Simulation summary

optB86b-vdW run on monoclinic PbS2Se4Sn5 (space group C2/m, no. 12) finished: calculated band gap = 0.0 eV
HSE run on orthorhombic PSTi (space group Immm, no. 71) finished: lowest zone-centre optic mode frequency (negative when imaginary) = 150.3 cm^-1
SCAN run on Y5SbAs4 (space group Immm) (remark: doubtful: it includes the strain energy of another functional's geometry) finished: E_form = -1.7 eV/atom
MACE-MPA-0 (machine-learned potential) run on beta-PbO2 (space group P42/mnm) (remark: without LO-TO splitting) finished: top zone-centre optical mode = 600 cm^-1 [measured: highest zone-centre phonon 653 cm⁻¹ (Raman)]
PET-MAD-S 1.6 (machine-learned potential) run on tetragonal At2Cs2K2O (space group I4/mmm, no. 139) finished: mean atomic volume = 44 Å³ per atom
mBJ run on rhombohedral CdS4TeZn4 (space group R3m, no. 160), using the MgZn4S4Te cell parameters finished: calculated band gap = 1.3 eV
BLYP run on rhombohedral BiO3Sr (space group R-3, no. 148) (remark: doubtful: it includes the strain energy of another functional's geometry) finished: E_form = -1.8 eV/atom
DFT-LDA run on trigonal Cd3HgTe6Zn2 (space group P3m1, no. 156) finished: mean atomic volume = 31 Å³ per atom
HSE06+D3(BJ) run on rhombohedral Se6Sn2V (space group R-3, no. 148) (remark: not the ground state; doubtful) finished: lowest zone-centre optic mode frequency (negative when imaginary) = -138.4 cm^-1
PET-OMat-S (machine-learned potential) run on In5GaP5As (space group P3m1) finished: bulk elastic modulus = 58 GPa
r2SCAN+SOC run on orthorhombic Br2Cl2In2Se (space group Fmmm, no. 69) finished: me* = 0.70 m_e
GGA-PBEsol run on CdP2Si chalcopyrite, uniaxial strain ∥ [100]: +1.5%, transverse dimensions constant (remark: without LO-TO splitting) finished: top zone-centre optical mode = 466 cm^-1
GGA-PBEsol run on rhombohedral F3O4SbSn3 (space group R3, no. 146) (remark: without LO-TO splitting) finished: top zone-centre optical mode = 730 cm^-1
TM run on trigonal As2BaCu2Sr (space group P-3m1, no. 164) finished: N(E) within ~0.2 eV of EF = 0.163 states/eV per atom
DFT-LDA run on GaAsSSe3 (space group P1) (remark: doubtful: it relaxed to a cell whose proportions differ from the given one's by over 8%) finished: harmonic average of the effective mass of holes over crystal directions = 0.270 m_e
PET-MAD-S 1.6 (machine-learned potential) run on tetragonal Bi4KMg4Rb3 (space group I4mm, no. 107) finished: mean atomic volume = 35 Å³ per atom